DFT results

According to DFT-PBEsol, alpha-cristobalite SiO2 in P43212 (remark: without LO-TO splitting) has a maximum zone-center phonon frequency (no LO-TO splitting) of 1185 cm^-1. As measured, it has a highest zone-centre phonon of 1196 cm⁻¹ (powder, infrared spectroscopy).